With r2SCAN+rVV10, we obtain for a (1 1 0)-oriented NaCl-type magnesium telluride surface a surface energy σ of 0.6 J m⁻².
With DFT-HSE06, we obtain for kesterite copper zinc germanium sulfide a theoretical min. direct gap of 1.91 eV. In the lab, it shows a band gap of 2.25 eV (single crystal, spectroscopic ellipsometry at room temperature).